We ran GGA-PBEsol on LiLa$_{2}$TaO$_{6}$ [#14] (at 3 GPa) and found that its volume is 12 Å³/atom.
When TiVGe$_{4}$ [#22] (+0.8% biaxial strain in the (001) plane) is calculated with GGA-PBEsol, the volume is 15 Å³/atom.
When Pd8Te [I4/mmm] (+1.5% uniaxial strain along [110]) is calculated with GGA-PBEsol, the volume is 15 Å³/atom.
When NbNi$_{3}$Ge$_{2}$ [#194] is calculated with PET-OMat-S (machine-learned potential), the volume is 13 Å³/atom.
When ε-Bi$_{2}$O$_{3}$ [#56] is calculated with GGA-PBEsol, the volume is 18 Å³/atom. In the lab, it shows a volume of 17.62 Å³/atom (293 K, diffraction).
We ran r²SCAN on PdNi3S4 [P-43m] and found that its volume is 16 Å³/atom.
We ran GGA-PBEsol on CsK$_{2}$AsO$_{4}$ [#121] (-1% uniaxial strain along [110]) and found that its volume is 20 Å³/atom.
We ran r²SCAN on KYbBr$_{3}$ [#221] (-0.75% biaxial strain in the (111) plane) and found that its volume is 35 Å³/atom.
We ran rSCAN on Sc2Sb4O8BrCl [I4/mmm] and found that its volume is 15 Å³/atom.
When NbCu2CoAl2 [Pmma] (+1% uniaxial strain along [010]) is calculated with r²SCAN+rVV10, the volume is 13 Å³/atom.
When Zn4InPbSi2As8 [Amm2] is calculated with GGA-PBEsol, the volume is 23 Å³/atom.
When LaScAl$_{2}$O$_{6}$ [#164] (+1.5% uniaxial strain along [11-20]) is calculated with PET-OMat-S (machine-learned potential), the volume is 12 Å³/atom.
We ran r²SCAN on Sr$_{2}$CaNAs [#123] and found that its volume is 25 Å³/atom.
When double perovskite Ba2MgWO6 [Fm-3m] is calculated with SevenNet-l3i5 (machine-learned potential), the volume is 14 Å³/atom. In experiments on it, the volume is 13.32 Å³/atom (diffraction).
We ran r²SCAN on CaGaAl [#194] (remark: doubtful: it relaxed to a cell whose proportions differ from the given one's by over 8%) and found that its volume is 23 Å³/atom.
When TaMo$_{8}$ [#139] is calculated with r²SCAN, the volume is 16 Å³/atom.